Computed values

Formula  Symmetry  Functional  Remark  ΔE<sub>f</sub> [eV per atom]  experimental value
intermetallic Pt<sub>2</sub>CuAl  I4/mmm, #139  WC  doubtful: it includes the strain energy of another functional's geometry  -0.71  -
Au<sub>4</sub>SnSb (gold tin antimonide)  P4/mmm, #123  r2SCAN+SOC  -  0.04  -
Nb<sub>3</sub>TaCN<sub>3</sub>  P3m1, #156  r2SCAN  doubtful: it includes the strain energy of another functional's geometry  -0.71  -
Tl<sub>3</sub>BiTe<sub>4</sub> (thallium bismuth telluride)  I4/mmm, #139  HSE06  -  -0.21  -
intermetallic CaPdSn  P4/nmm, #129  r2SCAN  -  -0.76  -
Pb<sub>2</sub>CaSrTeS<sub>3</sub>  Pm, #6  PET-OMat-S (machine-learned potential)  -  -1.22  -
MnP-type PtGe  Pnma, #62  PBEsol  -  -0.51  formation enthalpy = -91 kJ/mol, or -0.47 eV per atom (by direct synthesis calorimetry)
intermetallic TaNi<sub>6</sub>Zn  P-6m2, #187  PBEsol  -  -0.24  -
Ga<sub>2</sub>InNSb<sub>2</sub>  Cm, #8  PBEsol  -  0.05  -
Ba<sub>3</sub>La<sub>4</sub>O<sub>9</sub> (barium lanthanum oxide)  R3, #146  LDA  doubtful: it includes the strain energy of another functional's geometry  -3.33  -
V<sub>2</sub>GeSi<sub>3</sub>  Amm2, #38  PET-MAD-S 1.6 (machine-learned potential)  -  -0.28  -
AlGa<sub>3</sub>PSb<sub>3</sub>  R3m, #160  r2SCAN+D3(BJ)-ATM  -  -0.24  -
Ta<sub>2</sub>Zr<sub>2</sub>VN<sub>5</sub> (tantalum zirconium vanadium nitride)  P-6m2, #187  PBEsol  -  -1.34  -
BaO4I2  Ccce  r2SCAN  -  -1.10  -
ZrTiAl6  P-6m2  optB86b-vdW  -  -0.35  -
Y2PtCd  Fm-3m  PET-OMAD-S (machine-learned potential)  -  -0.76  -
intermetallic TiRu<sub>3</sub>Al<sub>2</sub>  Cmmm, #65  PET-OMat-S (machine-learned potential)  -  -0.71  -
TiNbCu6  P4/mmm  PBEsol  -  0.00  -
Sn<sub>4</sub>CdSeTe<sub>4</sub>  I4mm, #107  HSE06  -  -0.31  -
EuIn2O4I  P4/mmm  r2SCAN  -  -1.86  -
BaLaCuSe<sub>4</sub> (barium lanthanum copper selenide)  I4mm, #107  MACE-MPA-0 (machine-learned potential)  -  -1.35  -
intermetallic La<sub>3</sub>GdY<sub>4</sub>Bi<sub>4</sub>  C2/m, #12  HSE06  -  -0.81  -
intermetallic La<sub>6</sub>FeRuBi<sub>2</sub>  R3m, #160  AM05  -  -0.46  -
Li2SrSe2  P-3m1  r2SCAN  -  -1.81  -